Calculated properties

A F atom occupying an O lattice site in quartz (silica) (P3121, No. 152) (1 in 18) was studied in rSCAN, where its calculated largest spacing between adjacent energy levels near the Fermi level equals 3.415 eV and its calculated energy separation between the highest filled and lowest empty states equals 0.000 eV. Experimentally, undoped SiO2 (quartz, P3121) has a band gap of 9.0 eV (approximate).
The (110) surface of Ca3BN3 (P4/mmm) (10.1 Å film) was studied in DFT-PBE, where its ionization energy equals 2.82 eV.
Within DFT (LDA), a (100) film of germanium telluride (about 12 Å thick) is found to have a length of lattice vector a of 4.131 Å, a unit-cell parameter b of 4.135 Å, an average distance from each atom to its closest neighbor of 2.735 Å and a height difference Δz between the highest and lowest atoms of 8.879 Å.
A neutral Ge-site vacancy (site 4 of 13) in Ge13Si (R3m, No. 160) (42-atom cell, Ge-rich) was studied in DFT (LDA) (remark: doubtful: it includes the strain energy of another functional's geometry), where its defect formation enthalpy ΔHf equals 2.49 eV.
Within PET-OMat-S (machine-learned potential), CsBaI3 (Pnma) is found to have a volume per atom of 52.7 Å3/atom.
Within DFT-PBEsol, the (110) surface of L10 CoPt (P4/mmm, No. 123) (9.4 Å film) is found to have a DOS near EF (about ±0.2 eV) of 1.427 states/eV per atom and a max. atomic spin moment ms of 2.003 μ_B.
Within DFT (LDA), a sheet of tetradymite-type Sb2SeTe2 (1 layer) is found to have an electron affinity of 4.51 eV.
Within DFT (r2SCAN), the (010) surface of PtCu5 (Cmmm, No. 65) (10.8 Å film) (remark: doubtful: the k-mesh, or the interpolation on it, may be too coarse) is found to have a DOS near EF (about ±0.2 eV) of 0.351 states/eV per atom.
The (110) surface of zincblende zinc sulfide (3.9 Å film) was studied in DFT (LDA), where its ionization energy equals 6.31 eV. When the (110) surface of ZnS (F-43m) is measured, the ionisation energy is 7.5 eV ((110) face, photoemission).
Within DFT (r2SCAN), a Nb atom occupying a Ta lattice site (next to 2 As and 4 P) in ordered TaAs0.5P0.5 (Imm2, No. 44) (25% Nb) is found to have a DOS near EF (about ±0.4 eV) of 0.182 states/eV per atom.
A sheet of ScSbSe2Te (R3m) (3 layers) was studied in optB88-vdW (remark: doubtful), where its ionization energy equals 6.48 eV.
Within DFT (r2SCAN), the (11-20) surface of InAlAsSb (P3m1, No. 156) (10.8 Å film) is found to have an electron affinity of 3.98 eV.